First-principles data

We ran DFT (LDA) on rhombohedral NO₃Sc₃ [#166] and found that its mean atomic volume is 12 Å3/atom.
We ran DFT (PBEsol) on tetragonal tantalum niobium selenide (TaNbSe₈) [#89] and found that its mean atomic volume is 22 Å3/atom.
We ran DFT (PBE) on cubic sodium silver lithium sulfide (NaAg₃Li₄S₄) [#215] and found that its mean atomic volume is 18 Å3/atom.
We ran vdW-DF on trigonal Cd₃S₂Se [#156] (external pressure of 3 GPa) and found that its mean atomic volume is 27 Å3/atom.
We ran DFT (PBEsol) on rhombohedral BNbPb₂ [#160] and found that its mean atomic volume is 21 Å3/atom.
We ran DFT (PBE) on orthorhombic Ta-Ru-Rh-Co compound TaRuRhCo [#47] (+3% strain applied along the [010] axis) and found that its mean atomic volume is 14 Å3/atom.
We ran SevenNet-l3i5 (machine-learned potential) on Na2O [Pn-3m] and found that its mean atomic volume is 22 Å3/atom. In experiments on Na2O (Fm-3m), the volume is 14.25 Å³/atom (diffraction).
When hexagonal V-Zr compound V₉Zr [#187] is calculated with AM05, the mean atomic volume is 14 Å3/atom.
When A15 Mo3Si [Pm-3n] is calculated with BLYP, the mean atomic volume is 15 Å3/atom. Experiment gives it a volume of 14.64 Å³/atom (diffraction).
We ran DFT (PBEsol) on cubic perovskite SrCoO3 [Pm-3m] (-3% biaxial strain in the (001) plane) and found that its mean atomic volume is 11 Å3/atom. Experimentally, unstrained SrCoO3 (Pm-3m) has a volume of 11.23 Å³/atom (diffraction).
We ran DFT (LDA) on galena (PbS) [Fm-3m] (-0.75% uniaxial strain along [001]) and found that its mean atomic volume is 25 Å3/atom. Experimentally, unstrained PbS (Fm-3m) has a volume of 26.15 Å³/atom (diffraction).
When Mg3PAs [Pmm2] (-1.5% biaxial strain in the (010) plane) is calculated with SevenNet-l3i5 (machine-learned potential), the mean atomic volume is 23 Å3/atom.
When CuPt-type GaInP₂ (ε_biax = +3% in the (0001) plane) is calculated with DFT (PBEsol), the mean atomic volume is 24 Å3/atom.
We ran PET-OMAD-S (machine-learned potential) on orthorhombic titanium cadmium silicide (Ti₂CdSi) [#74] and found that its mean atomic volume is 16 Å3/atom.
When rhombohedral Hg₂STe [#166] is calculated with DFT (LDA), the mean atomic volume is 23 Å3/atom.
When wurtzite magnesium telluride (external pressure of 2 GPa) is calculated with rSCAN, the mean atomic volume is 32 Å3/atom. As measured, MgTe (P63mc) at ambient pressure has a volume of 33.00 Å³/atom (diffraction).
We ran SevenNet-0 (machine-learned potential) on epsilon-FeSi-type nickel monosilicide (+3% strain applied along the [110] axis) and found that its mean atomic volume is 12 Å3/atom. When unstrained NiSi (Pnma) is measured, the volume is 12.10 Å³/atom (diffraction).
We ran SevenNet-l3i5 (machine-learned potential) on In2GaAs3 [Imm2] and found that its mean atomic volume is 28 Å3/atom.
When tetradymite-type Sb₂SeTe₂ is calculated with PET-MAD-S 1.6+D3(BJ) (machine-learned potential), the mean atomic volume is 31 Å3/atom. In the lab, it shows a volume of 30.32 Å³/atom (302 K, diffraction).
We ran MACE-MPA-0 (machine-learned potential) on MgO [Fm-3m] and found that its mean atomic volume is 10 Å3/atom. In the lab, it shows a volume of 9.35 Å³/atom (300 K, diffraction).
When orthorhombic titanium niobium germanide (Ti₂NbGe₆) [#21] (ε_biax = -1% in the (010) plane) is calculated with DFT (PBE), the mean atomic volume is 16 Å3/atom.
When tetragonal titanium mercury nitride (Ti₂HgN₂) [#99] (external pressure of 15 GPa) is calculated with PET-OMAD-S (machine-learned potential), the mean atomic volume is 14 Å3/atom.
We ran DFT (PBEsol) on calcite-type TiBO3 [R-3c] and found that its mean atomic volume is 9 Å3/atom. As measured, TiBO3 (R-3c) has a volume of 9.42 Å³/atom (diffraction).
When trigonal Ga₃InS₂Se₂ [#156] (ε_biax = -2.25% in the (0001) plane) is calculated with PBE+D3(BJ), the mean atomic volume is 23 Å3/atom.
We ran PBEsol+D3(BJ) on 1T-SSeSn (ε_biax = -2.4% in the (0001) plane) and found that its mean atomic volume is 22 Å3/atom.
We ran rev-vdW-DF2 on hexagonal germanium carbide [#194] (external pressure of 0.5 GPa) and found that its mean atomic volume is 16 Å3/atom.
When rhombohedral titanium chromium carbide (TiCrC₂) [#166] (+2% strain applied along the [11-20] axis) is calculated with MACE-MPA-0 (machine-learned potential), the mean atomic volume is 9 Å3/atom.
When trigonal zirconium molybdenum nitride (ZrMoN₂) [#164] (external pressure of 2.5 GPa) is calculated with DFT (LDA), the mean atomic volume is 11 Å3/atom.
We ran PBEsol+U on SnSi3O8 [R3m] and found that its mean atomic volume is 20 Å3/atom.
We ran MACE-MPA-0 (machine-learned potential) on rock-salt scandium monophosphide and found that its mean atomic volume is 19 Å3/atom. Experiment gives it a volume of 18.74 Å³/atom (diffraction).
When hexagonal BNi₆Si₂ [#189] (ε_biax = -0.5% in the (0001) plane) is calculated with SevenNet-0 (machine-learned potential), the mean atomic volume is 10 Å3/atom. As measured, unstrained BNi6Si2 (P-62m) has a volume of 10.38 Å³/atom (diffraction).
We ran DFT (PBE) on tetragonal manganese selenide (Mn₃Se₂) [#99] (remark: doubtful) and found that its mean atomic volume is 18 Å3/atom.